When tetragonal Ba1 Li2 Se4 Si1 [No. 121] is calculated with PBEsol+D3, the computed Eg is 2.02 eV. Experiment gives it a band gap of 2.47 eV (tetragonal).
We ran PET-OMAD-S (machine-learned potential) on Cu12Zn3Sn [P4/mmm] and found that its C44 is 72.89 GPa, its ν_VRH is 0.346, its speed of sound (longitudinal, polycrystalline) is 4.601 km/s, its isotropic aggregate VS is 2.234 km/s and its elastic Debye temperature θD is 323.9 K.
We ran HSE06 on ilmenite-type CaSnO₃ (under +1.5% shear between [0001] and [1-100]) and found that its CBM effective mass is 0.38 m0.
We ran OFR2 on layered perovskite Sr₂VO₄ and found that its mean density of states in a window of roughly ±0.2 eV centred on EF is 0.314 states/eV per atom, its spin polarization near EF is 85.16 % and its largest local spin magnetic moment μ_spin is 0.859 μ_B.
We ran r²SCAN on tetragonal Cu1 Ni1 Ti4 [No. 123] (under 4 GPa pressure) and found that its computed Eg is 0.00 eV.
We ran PET-OMat-S (machine-learned potential) on Hf2Fe2Ir2AlGa [P-4m2] and found that its volume is 14.8 A^3/atom.
When Cs2FeBrF6 [I4/mmm] (spins alternating (110) planes) is calculated with r²SCAN (remark: doubtful: the cells may differ in a second way, such as a distortion that only some of them made, so their differences needn't come from the stated change), the volume is 19.9 A^3/atom.
When 1T-TiSe₂ (at 4 GPa, starting from the octahedral 1T phase) is calculated with RPA@r2SCAN, the H − H(R-3m) is -82.18 meV per atom.
When trigonal Al2 Co3 Cu1 [No. 156] (under 3 GPa pressure) is calculated with v2-sregTM, the computed Eg is 0.00 eV.
When C10H10Br2N2 [P-1] (at 3 GPa) is calculated with rVV10 (remark: without LO-TO splitting), the highest optical phonon frequency at Γ is 3177 1/cm.
We ran HSEsol on tetragonal Al3 Fe2 Pt1 [No. 123] (ε_[100] = +1%, uniaxial) and found that its mean density of states in a window of roughly ±0.2 eV centred on EF is 0.250 states/eV per atom and its largest local spin magnetic moment μ_spin is 0.027 μ_B.
We ran TM on cubic Ge1 Mn3 [No. 221] (ε_[001] = -1.5%, uniaxial) and found that its mean density of states in a window of roughly ±0.2 eV centred on EF is 1.023 states/eV per atom, its avg. Fermi velocity vF is 2.074 10⁵ m/s, its spin polarization near EF is 45.69 % and its largest local spin magnetic moment μ_spin is 1.802 μ_B. As measured, Ge1 Mn3 (P63/mmc) has an ordered moment of 2.2 μB (for Mn, give or take 0.1, at 10 K, by polarised neutron diffraction, on a single crystal).